Benchmark for CaNi2Si2 (I4/mmm)

### Lattice constant a
| source | value | notes |
|---|---|---|
| expt. | 3.987 Å | diffraction |
| DFT-PBE | 4.002 Å | calculated |
| DFT-PBEsol | 3.948 Å | calculated |

### Lattice constant c
| source | value | notes |
|---|---|---|
| expt. | 9.672 Å | diffraction |
| DFT-PBE | 9.661 Å | calculated |
| DFT-PBEsol | 9.577 Å | calculated |